First-principles data

1. GeSi13 in R3m: PBE calculated bandgap 0.55 eV
2. CuAlTi2O6 (copper aluminum titanium oxide) in #146, uniaxial strain ε = -3% along [1-100]: HSE06 calculated bandgap 2.08 eV
3. WO3 in P-421m, +1% biaxial strain in the (001) plane: PBE calculated bandgap 1.46 eV [observed: unstrained WO3 (monoclinic, P21/c): band gap = 2.79 eV (powder, sheet-like crystals with predominant {002} facets)]
4. GaAl5P6 in Cm: PBE+D3(BJ) calculated bandgap 1.89 eV
5. intermetallic FePd2Pt in #47: AM05 calculated bandgap 0.00 eV
6. Y2InN3 in Immm: HSE03 calculated bandgap 2.09 eV
7. ordered Ga0.5Al0.5N in #156, at the lattice parameters of InAlN2: HSEsol calculated bandgap 2.59 eV
8. Sn3Se4S2, sheet, -1% uniaxial strain in its plane, at right angles to a shortest lattice vector: PBEsol calculated bandgap 0.91 eV
9. SnAgNaBaSe4 in #5, pressurized to 4 GPa: PBEsol0 calculated bandgap 2.20 eV
10. cubic TaKO3, (001) biaxial strain, ε = +2%: PBE0 calculated bandgap 4.02 eV [observed: TaKO3 (Pm-3m): band gap = 3.5 eV (n-type)]
11. ordered Cd0.5Zn0.5Se in #166: vdW-DF-C09 calculated bandgap 0.00 eV [observed: Cd0.5Zn0.5Se (alloy, F-43m): band gap = 2.1 eV (experimental value quoted from Adachi's 2009 compilation)]
12. NbW2S6 (niobium tungsten sulfide), two-dimensional (2D) nanosheet, uniaxial strain εxx = -2.4%, x ∥ shortest lattice vector: PBEsol calculated bandgap 0.00 eV
13. LiNbO3 (lithium niobium oxide) in #12: PBE0@PBE calculated bandgap 6.14 eV [observed: LiNbO3 (trigonal, R3c): band gap = 4.2 eV (single crystal)]
14. 8H-ZnS, relaxed from P63mc polymorph 1: HSE06@PBE calculated bandgap 3.18 eV [observed: band gap = 3.83 eV (8H)]
15. ordered AlAs0.5P0.5 in #156: GW (G0W0 from PBE) calculated bandgap 2.34 eV
16. intermetallic LiMg3 in #225: AM05 calculated bandgap 0.00 eV